DFT results

## TaRhCo2 (space group P4/mmm), -3% biaxial strain in the (100) plane
r2SCAN results
V/N: 12 Å³/atom

## LTO lanthanum cuprate, uniaxial [010] strain of -1.5%
r2SCAN results
V/N: 14 Å³/atom
experimental value: unstrained La2CuO4 (Cmce): volume 13.63 Å³/atom (diffraction)

## Pb₃Sn₂Se₅ (space group I4/mmm)
r2SCAN results
V/N: 29 Å³/atom

## CaIrFeP₂ (space group I4̄m2)
TM results
V/N: 15 Å³/atom

## BaPt2P (space group I41/amd), +3% biaxial strain in the (110) plane
r2SCAN results
V/N: 27 Å³/atom

## InAl₅As₅Sb (space group Cm), uniaxial [010] strain of +0.8%
PET-OMat-S (machine-learned potential) results
V/N: 26 Å³/atom

## Ga₂Al₅P₇ (space group R3m), uniaxial [112̄0] strain of +2%
r2SCAN results
V/N: 21 Å³/atom

## Zr2CrHf2Mn (space group Cmcm)
HSE06 results
remark: doubtful: it relaxed to a cell whose proportions differ from the given one's by over 8%
V/N: 19 Å³/atom

## Nb₅Ag (space group Cmmm), uniaxial [001] strain of -1.6%
SevenNet-l3i5 (machine-learned potential) results
V/N: 18 Å³/atom

## Pb₂WTiO₆ (space group C2/m)
PBEsol results
V/N: 12 Å³/atom

## bismuth tungstate (space group C2/m)
PET-OMat-S+D3(BJ) (machine-learned potential) results
V/N: 14 Å³/atom
experimental value: volume 14.40 Å³/atom (diffraction)

## silver metasilicate (space group P2₁2₁2₁), uniaxial [010] strain of -0.8%
MACE-MPA-0+D3(BJ) (machine-learned potential) results
V/N: 14 Å³/atom
experimental value: unstrained Ag2SiO3 (P212121): volume 13.35 Å³/atom (diffraction)